Q: What does r²SCAN+rVV10 give for Hg7S2Se3Te2 (R3m)?
A: The atomic volume is 30 Å3/atom.

Task: estimate the revTPSS result for Ti2BP (P6_3/mmc).
Answer: atomic volume 13 Å3/atom

Q: What does DFT (LDA) give for InGaPBi (P222_1)?
A: The atomic volume is 27 Å3/atom.

Q: What does r²SCAN-L give for ordered ScSe0.5Te0.5 (P6_3/mmc)?
A: The atomic volume is 23 Å3/atom.

Q: What does SG4 give for InAl2P2As (I-4m2)?
A: The atomic volume is 23 Å3/atom.

Task: estimate the r²SCAN+D3(BJ) result for Mo3SSe4Te (Cm) ((100) biaxial strain, ε = -1.2%).
Answer: atomic volume 21 Å3/atom

Q: What does DFT (r2SCAN) give for AcRhH6 (R-3m) ((0001) biaxial strain, ε = -3%)?
A: The atomic volume is 10 Å3/atom.

Task: estimate the DFT (PBEsol) result for LaYTl2S4 (P2/m) ((001) biaxial strain, ε = +2.4%).
Answer: atomic volume 27 Å3/atom

Task: estimate the r²SCAN+D4 result for KGaSi (P-6m2).
Answer: atomic volume 27 Å3/atom

Q: What does MS2 give for Al (P6/mmm)?
A: The atomic volume is 17 Å3/atom.
As measured, Al (Fm-3m) has a volume of 16.60 Å³/atom (diffraction).

Task: estimate the DFT (PBEsol) result for In2AlN3 (P-3m1).
Answer: atomic volume 11 Å3/atom

Task: estimate the DFT (PBEsol) result for SrAgBi (P63/mmc).
Answer: atomic volume 29 Å3/atom
When SrAgBi (P63/mmc) is measured, the volume is 29.10 Å³/atom (diffraction).

Q: What does SevenNet-0 (machine-learned potential) give for Na2SeI4 (I4/mmm)?
A: The atomic volume is 38 Å3/atom.

Q: What does hybrid DFT (HSE06) give for Sc3AgAl2 (P4/mmm)?
A: The atomic volume is 20 Å3/atom.

Task: estimate the DFT (LDA) result for InNi2Si2 (I4/mmm).
Answer: atomic volume 14 Å3/atom

Q: What does DFT (r2SCAN) give for AgNbMoAl (P4mm)?
A: The atomic volume is 17 Å3/atom.

Task: estimate the HISS result for CuHg2GaTe4 (Cm).
Answer: atomic volume 31 Å3/atom

Q: What does rVV10 give for In2Ga2S3Se (R3m) ((0001) biaxial strain, ε = -1%)?
A: The atomic volume is 25 Å3/atom.

Q: What does DFT (r2SCAN) give for Mg4ZnGa (P4/mmm)?
A: The atomic volume is 20 Å3/atom.

Task: estimate the SevenNet-l3i5 (machine-learned potential) result for Ru2Al (P-3m1) (remark: not the ground state).
Answer: atomic volume 14 Å3/atom

Q: What does SevenNet-l3i5 (machine-learned potential) give for Sc2ZrN3 (I4/mmm)?
A: The atomic volume is 12 Å3/atom.

Task: estimate the DFT (r2SCAN) result for ZrNi2Cu3 (P6/mmm).
Answer: atomic volume 13 Å3/atom

Q: What does DFT (PBEsol) give for Hf2Nb2VN5 (P3m1)?
A: The atomic volume is 11 Å3/atom.

Q: What does hybrid DFT (HSE06) give for CoFeB2 (Amm2) (remark: doubtful)?
A: The atomic volume is 8 Å3/atom.